First-principles data

## hexagonal Ca₃SeTe₂ (P6̄m2)
rev-vdW-DF2 results
remark: without LO-TO splitting
highest phonon wavenumber at q = 0 (without LO–TO splitting): 258 1/cm

## tetragonal ordered WGe₀.₅Si₀.₅O₄ (I4̄)
SevenNet-l3i5 (machine-learned potential) results
remark: without LO-TO splitting
highest phonon wavenumber at q = 0 (without LO–TO splitting): 773 1/cm

## cadmium(II) telluride, (001) plane strained biaxially by +1.5%
r2SCAN results
remark: without LO-TO splitting
highest phonon wavenumber at q = 0 (without LO–TO splitting): 135 1/cm
measured: unstrained CdTe (F-43m): highest zone-centre phonon = 141 cm⁻¹ (Raman scattering)

## TiSi (Cmmm), +1.6% biaxial strain in the (010) plane, other dimensions held
PBE results
remark: without LO-TO splitting
highest phonon wavenumber at q = 0 (without LO–TO splitting): 327 1/cm

## c-sodium tetraselenophosphate
PBE results
remark: without LO-TO splitting
highest phonon wavenumber at q = 0 (without LO–TO splitting): 394 1/cm

## tungsten(IV) selenide, freestanding sheet
PBE results
remark: without LO-TO splitting
highest phonon wavenumber at q = 0 (without LO–TO splitting): 300 1/cm

## VTaCSi (R3m)
MACE-MPA-0 (machine-learned potential) results
remark: without LO-TO splitting
highest phonon wavenumber at q = 0 (without LO–TO splitting): 528 1/cm

## ScGa2Al3N6 (Cm)
PET-MAD-S 1.6 (machine-learned potential) results
remark: without LO-TO splitting
highest phonon wavenumber at q = 0 (without LO–TO splitting): 775 1/cm

## cubic AgY (Pm3̄m)
MACE-MPA-0 (machine-learned potential) results
remark: without LO-TO splitting
highest phonon wavenumber at q = 0 (without LO–TO splitting): 112 1/cm

## rhombohedral ZnRb₂SeSO₆ (R3̄m)
SevenNet-0 (machine-learned potential) results
remark: without LO-TO splitting
highest phonon wavenumber at q = 0 (without LO–TO splitting): 906 1/cm

## trigonal Cd₂SrP₂ (P3̄m1)
SevenNet-l3i5 (machine-learned potential) results
remark: without LO-TO splitting
highest phonon wavenumber at q = 0 (without LO–TO splitting): 234 1/cm

## ScCu2 (P6/mmm), at 3 GPa
SevenNet-0 (machine-learned potential) results
remark: without LO-TO splitting
highest phonon wavenumber at q = 0 (without LO–TO splitting): 230 1/cm